compound, symmetry, system, method, calculated Eg [eV], measured
fluorite-type lutetium dihydride, -, -0.75% biaxial strain in the (110) plane, DFT-LDA, 0.00, "unstrained LuH2 (cubic fluorite, Fm-3m): band gap 0 eV (metallic, no gap)"
Pb2Hg6SeSTe6, "R3m, no. 160", on the lattice of Cd2Hg6SeSTe6, GGA-PBEsol, 0.38, -
zinc germanium arsenide, "R3m, no. 160", -, PBE+D3(BJ), 0.00, ZnGeAs2 (I-42d): band gap 1.15 eV
hafnium germanate, "P-4m2, no. 115", -, HSE, 2.42, -
InGaAl3N5, R3m, -, PW91, 1.32, -
In2MnSnTe4, "I-42m, no. 121", "+1.6% biaxial strain in the (001) plane, other dimensions held", GGA-PBE, 0.00, -
WMoS4, "P-3m1, no. 164", -, HSE06@PBE, 1.40, "WMoS4 (alloy, P63/mmc): band gap 1.4 eV (photoluminescence at ambient conditions)"
octalithium plumbate, "R-3, no. 148", -, HSE06@PBE, 4.03, -
copper, "P4132, no. 213", -, DFT-LDA, 0.00, "Cu (Fm-3m): band gap 0 eV (a metal, no gap)"
Na2NiF6, "Fm-3m, no. 225", -, HSEsol, 3.92, -
PX-phase lead titanate, -, -0.75% biaxial strain in the (001) plane, GGA-PBE, 2.34, -
Ga7P6As, "R3m, no. 160", +6.75% shear strain between [0001] and [1-100], GGA-PBE, 0.83, -
manganese(III) phosphate, "Cmcm, no. 63", -, GGA-PBE, 0.00, -
VAl2, "P6/mmm, no. 191", -, revPBE, 0.00, -
Y2PdO4, "I4/mmm, no. 139", -, PBE+U, 0.00, -
Ba2ZrTiO6, "Fm-3m, no. 225", "+1.6% biaxial strain in the (110) plane, other dimensions held", GGA-PBEsol, 2.23, "unstrained Ba2ZrTiO6 (alloy, Pm-3m): band gap 3.3 eV (diffuse reflectance)"